Calculated properties

r2SCAN run on D022 Al₃V in I4/mmm, [110] axis strained uniaxially by +3% finished: ⟨vF⟩ = 2.198 10⁵ m/s, strain energy Es = 11.60 meV per atom, σ (uniaxial, tension positive) = 8.234 GPa
r2SCAN run on alpha-Ti, -3.6% (0001) biaxial strain (remark: doubtful) finished: ⟨vF⟩ = 2.858 10⁵ m/s
rev-vdW-DF2 run on TiAl in I41/amd finished: ⟨vF⟩ = 2.864 10⁵ m/s
PBEsol run on L12 Pd₃Ti in Pm-3m, [001] axis strained uniaxially by -0.8% finished: ⟨vF⟩ = 2.541 10⁵ m/s, direction-averaged Drude plasma frequency = 2.620 eV, unscreened plasma energy in the basal plane = 2.638 eV, ωp ∥ c = 2.586 eV, orientationally averaged ρλ figure of merit = 32.48 10⁻¹⁶ Ω m², basal-plane resistivity scaling figure of merit (ρ0λ) = 32.74 10⁻¹⁶ Ω m²
r2SCAN run on In₃La in Pm-3m (remark: doubtful) finished: ⟨vF⟩ = 6.167 10⁵ m/s
r2SCAN run on L12 InAg₃, -1% (001) biaxial strain finished: ⟨vF⟩ = 12.49 10⁵ m/s, direction-averaged Drude plasma frequency = 8.579 eV, unscreened plasma energy in the basal plane = 8.618 eV, ωp ∥ c = 8.499 eV, orientationally averaged ρλ figure of merit = 9.138 10⁻¹⁶ Ω m², basal-plane resistivity scaling figure of merit (ρ0λ) = 8.993 10⁻¹⁶ Ω m²
PBE run on CrB-type CaSi in Cmcm, at 8 GPa (remark: doubtful) finished: ⟨vF⟩ = 3.437 10⁵ m/s
r2SCAN run on Au3Pd in Pm-3m, on the lattice of Au3Cu finished: ⟨vF⟩ = 9.859 10⁵ m/s, direction-averaged Drude plasma frequency = 7.569 eV, orientationally averaged ρλ figure of merit = 9.545 10⁻¹⁶ Ω m²
PBEsol run on L12 Ni₃Ge in Pm-3m, [111] axis strained uniaxially by +0.8% finished: ⟨vF⟩ = 1.626 10⁵ m/s, direction-averaged Drude plasma frequency = 1.749 eV, unscreened plasma energy in the basal plane = 1.756 eV, ωp ∥ c = 1.734 eV, orientationally averaged ρλ figure of merit = 26.07 10⁻¹⁶ Ω m², basal-plane resistivity scaling figure of merit (ρ0λ) = 25.79 10⁻¹⁶ Ω m²
PBE run on hcp Y in P6₃/mmc finished: ⟨vF⟩ = 2.695 10⁵ m/s
PBEsol run on Al₂CuIr in P-6m2 (remark: doubtful) finished: ⟨vF⟩ = 4.810 10⁵ m/s
r2SCAN run on TiOs in Pm-3m, on the lattice of HfOs (remark: doubtful) finished: ⟨vF⟩ = 5.037 10⁵ m/s
PBEsol run on CdTi₂ in I4/mmm (remark: doubtful) finished: ⟨vF⟩ = 2.475 10⁵ m/s
LDA run on L10 CuNi finished: ⟨vF⟩ = 2.977 10⁵ m/s
r2SCAN run on hcp Mg (remark: doubtful) finished: ⟨vF⟩ = 10.46 10⁵ m/s
r2SCAN run on CsCl-type CuPd, -1.5% (110) biaxial strain finished: ⟨vF⟩ = 4.375 10⁵ m/s, direction-averaged Drude plasma frequency = 6.024 eV, orientationally averaged ρλ figure of merit = 9.503 10⁻¹⁶ Ω m², strain energy Es = 5.783 meV per atom, avg. in-plane stress (+ = tension) = -4.863 GPa
r2SCAN run on CrB-type YSi (remark: doubtful) finished: ⟨vF⟩ = 4.715 10⁵ m/s
WC run on α-Ca, P = 1.5 GPa finished: ⟨vF⟩ = 3.291 10⁵ m/s
r2SCAN run on B2 AlCo in Pm-3m (remark: doubtful) finished: ⟨vF⟩ = 2.932 10⁵ m/s
PBEsol run on alpha-Ta₂C, P = 3 GPa (remark: doubtful) finished: ⟨vF⟩ = 4.091 10⁵ m/s
AM05 run on Ag in Fm-3m finished: ⟨vF⟩ = 14.14 10⁵ m/s, direction-averaged Drude plasma frequency = 9.216 eV, orientationally averaged ρλ figure of merit = 8.346 10⁻¹⁶ Ω m² [measured: plasma energy 8.9 eV (Drude fit to optical data)]
r2SCAN run on SnAg₃ in Pm-3m finished: ⟨vF⟩ = 12.17 10⁵ m/s, direction-averaged Drude plasma frequency = 8.091 eV, orientationally averaged ρλ figure of merit = 9.559 10⁻¹⁶ Ω m²
WC run on B2 RuZr, (001) in-plane biaxial strain of +3%, no out-of-plane cell relaxation (remark: doubtful) finished: ⟨vF⟩ = 5.469 10⁵ m/s
PBEsol run on CuMgO₂ in P-4m2 finished: ⟨vF⟩ = 1.611 10⁵ m/s, G_VRH = 41.78 GPa, modulus of elasticity (Hill average) = 112.7 GPa, elastic stiffness coefficient c11 = 262.2 GPa, elastic stiffness coefficient c12 = 185.0 GPa, elastic stiffness coefficient c13 = 92.29 GPa